First-principles data

trigonal ordered InSe0.75S0.25 [P3m1] by PET-OMAD-S+D3(BJ) (machine-learned potential) -> volume 26.6 Å³ per atom
orthorhombic TiV2NbO8 [Cmmm], -1.5% uniaxial strain along [100] by CHGNet 0.3.0 (machine-learned potential) -> volume 10.9 Å³ per atom
SnGeSeTe, freestanding sheet, +1.6% uniaxial strain in its plane, at right angles to a shortest lattice vector, other dimensions held by PBE+D3(BJ) -> energy relative to the unstrained cell 0.796 meV/atom, uniaxial stress, positive in tension 0.304 N/m
cubic CoAl3 [Pm-3m], +3% uniaxial strain along [111] by GGA-PBEsol (remark: doubtful) -> mean Fermi velocity 5.417 10⁵ m/s, uniaxial stress, positive in tension 4.519 GPa
trigonal Al4Te2SeS [P3m1] by PBE+D3 (remark: doubtful: it includes the strain energy of another functional's geometry) -> energy of formation -0.53 eV per atom
Hf3Si3N8 [R3] by r²SCAN -> volume 11.6 Å³ per atom
GeSi3 [P3m1], +1% biaxial strain in the (10-10) plane by HSE -> computed band gap 0.89 eV
orthorhombic TiPdSi2 [Pmmm] by r²SCAN -> energy of formation -0.48 eV per atom
monoclinic Ge4S2SeTe [Cm], +3% uniaxial strain along [001], other dimensions held by RPBE (remark: doubtful: it relaxed to a cell whose proportions differ from the given one's by over 8%) -> mean electron mass 0.32 electron masses
BaSrZr2O6 [Amm2] by MACE-MPA-0+D3(BJ) (machine-learned potential) -> energy of formation -3.45 eV per atom
ZrN [P63/mmc], on the lattice of TaN by PET-OMAD-S (machine-learned potential) -> shear modulus (Hill average) 156.8 GPa, Young's modulus (Hill average) 413.9 GPa, elastic constant C11 566.2 GPa, elastic constant C12 262.0 GPa, elastic constant C13 273.4 GPa, elastic constant C33 703.7 GPa [observed: unstrained ZrN (NaCl type, Fm-3m): shear modulus = 159 GPa; unstrained ZrN (fcc, Fm-3m): Young's modulus = 510 GPa]
KGdIr2Se6 [P4/mmm] by PET-OMat-S (machine-learned potential) -> volume 23.8 Å³ per atom
rhombohedral CdZnSSe [R3m] by PET-OMat-S+D3(BJ) (machine-learned potential) -> volume 23.9 Å³ per atom
spinel CoCr2O4 by GGA-PBEsol -> net moment 1.26 μB per atom [observed: saturation moment per atom = 0.01143 μB (normal cubic spinel, single crystal, magnetometry)]
tetragonal ordered Hf0.5Zr0.5O2 [I4_1/a], +2.4% uniaxial strain along [001] by HSE06@PBE -> computed smallest direct gap 6.405 eV
orthorhombic RuCoH3 [Cmcm] by revPBE -> net moment 0.44 μB per atom